{"formula": "L12 MnPd3", "sg": "Pm-3m", "xc": "PET-OMat-S (machine-learned potential)", "mean atomic volume [A^3/atom]": 15.1, "experimental value": "MnPd3 (I4/mmm): volume = 14.83 Å³/atom (diffraction)"}
{"formula": "ordered SrHf0.5Zr0.5O3", "sg": "P4/mmm", "xc": "vdW-DF-C09", "mean atomic volume [A^3/atom]": 14.0}
{"formula": "HfO2", "sg": "I4/m", "xc": "DFT-PBEsol", "mean atomic volume [A^3/atom]": 13.9, "experimental value": "HfO2 (P21/c): volume = 11.53 Å³/atom (diffraction)"}
{"formula": "ordered HfSn0.5Si0.5O4", "sg": "I-4m2", "case": "+3% biaxial strain in the (001) plane", "xc": "DFT (LDA)", "mean atomic volume [A^3/atom]": 12.1}
{"formula": "Si5CGe4", "sg": "Imm2", "xc": "r2SCAN+rVV10", "mean atomic volume [A^3/atom]": 18.5}
{"formula": "AgCuO", "sg": "Cmme", "case": "+3.6% uniaxial strain along [001]", "xc": "DFT (LDA)", "remark": "doubtful: it relaxed to a cell whose proportions differ from the given one's by over 8%", "mean atomic volume [A^3/atom]": 14.3}
{"formula": "BiSbTe3", "sg": "Cm", "case": "Cm order with 41% unlike pairs", "xc": "PBE+D3(BJ)", "mean atomic volume [A^3/atom]": 32.5}
{"formula": "MgCuZn2O4", "sg": "Cm", "xc": "MACE-MPA-0 (machine-learned potential)", "mean atomic volume [A^3/atom]": 12.2}
{"formula": "α-FePO4", "sg": "P3121", "xc": "DFT-PBE", "remark": "not the ground state", "mean atomic volume [A^3/atom]": 15.0, "experimental value": "volume = 13.94 Å³/atom (diffraction)"}
{"formula": "Zr2Ni", "sg": "I4/mcm", "case": "+1.2% biaxial strain in the (001) plane", "xc": "PET-OMat-S (machine-learned potential)", "mean atomic volume [A^3/atom]": 18.7, "experimental value": "unstrained Zr2Ni (I4/mcm): volume = 18.47 Å³/atom (diffraction)"}
{"formula": "ordered W0.5Mo0.5N", "sg": "P-3m1", "case": "+1.5% uniaxial strain along [0001]", "xc": "PET-OMat-S (machine-learned potential)", "mean atomic volume [A^3/atom]": 10.2}
{"formula": "lonsdaleite Ge", "xc": "DFT (LDA)", "mean atomic volume [A^3/atom]": 21.8, "experimental value": "Ge (Fd-3m): volume = 22.64 Å³/atom (298 K, diffraction)"}
{"formula": "ordered ZnS0.5Se0.5", "sg": "P-4m2", "xc": "revPBE+D3(BJ)", "mean atomic volume [A^3/atom]": 20.7}
{"formula": "MgGaAlSe4", "sg": "I-4", "xc": "DFT-r2SCAN", "mean atomic volume [A^3/atom]": 25.6}
{"formula": "LiAl2", "sg": "Fm-3m", "xc": "WC", "mean atomic volume [A^3/atom]": 18.1}
{"formula": "In2GaAs3", "sg": "P3m1", "xc": "GFN1-xTB (tight binding)", "mean atomic volume [A^3/atom]": 26.1}
{"formula": "CaF2", "sg": "Fm-3m", "case": "+1% biaxial strain in the (111) plane", "xc": "DFT-PBE", "mean atomic volume [A^3/atom]": 14.3, "experimental value": "unstrained CaF2 (Fm-3m): volume = 13.58 Å³/atom (diffraction)"}
{"formula": "Pb6S3Se2Te", "sg": "P4/mmm", "xc": "PET-OMAD-S (machine-learned potential)", "mean atomic volume [A^3/atom]": 28.1}
{"formula": "Ba3SrTe4", "sg": "Pm-3m", "case": "+1% uniaxial strain along [110]", "xc": "MACE-MPA-0 (machine-learned potential)", "mean atomic volume [A^3/atom]": 43.1}
{"formula": "wurtzite GaN", "xc": "revPBE", "mean atomic volume [A^3/atom]": 12.1, "experimental value": "volume = 11.52 Å³/atom (diffraction)"}
{"formula": "ordered GeSe0.4Te0.6", "sg": "R-3m", "xc": "DFT-r2SCAN", "mean atomic volume [A^3/atom]": 24.8}
{"formula": "Sc6InB2Sb", "sg": "P4/mmm", "xc": "PET-OMAD-S (machine-learned potential)", "mean atomic volume [A^3/atom]": 19.5}
{"formula": "ordered In0.5Al0.5P", "sg": "P-4m2", "case": "-1% biaxial strain in the (001) plane", "xc": "PET-OMAD-S (machine-learned potential)", "mean atomic volume [A^3/atom]": 22.6}
{"formula": "Hf3SiO8", "sg": "Immm", "case": "Immm order", "xc": "DFT-PBE", "mean atomic volume [A^3/atom]": 11.6}
{"formula": "SbCoO3", "sg": "P4mm", "case": "at 6 GPa", "xc": "PET-OMAD-S (machine-learned potential)", "mean atomic volume [A^3/atom]": 10.4}
{"formula": "Na3Ag3O2I2", "sg": "P-4m2", "case": "+2% biaxial strain in the (001) plane", "xc": "MACE-MPA-0 (machine-learned potential)", "mean atomic volume [A^3/atom]": 21.0}
{"formula": "ordered Ge0.25Si0.75", "sg": "R3m", "case": "-0.75% biaxial strain in the (0001) plane", "xc": "GFN1-xTB (tight binding)", "mean atomic volume [A^3/atom]": 22.3}
{"formula": "ordered Si0.5Sn0.5", "sg": "P3m1", "xc": "GFN1-xTB (tight binding)", "mean atomic volume [A^3/atom]": 27.5}
{"formula": "MgCd2PAs", "sg": "P3m1", "xc": "TPSS", "mean atomic volume [A^3/atom]": 21.6}
{"formula": "Si2CGe", "sg": "P-4m2", "case": "-2% biaxial strain in the (001) plane", "xc": "DFT-PBE", "mean atomic volume [A^3/atom]": 14.9}
{"formula": "Bi3SbTe6", "sg": "R3m", "case": "-3% biaxial strain in the (0001) plane", "xc": "GFN1-xTB (tight binding)", "mean atomic volume [A^3/atom]": 29.4}
{"formula": "TmFe2Sb2", "sg": "P4/nmm", "xc": "DFT-PBE", "mean atomic volume [A^3/atom]": 19.5}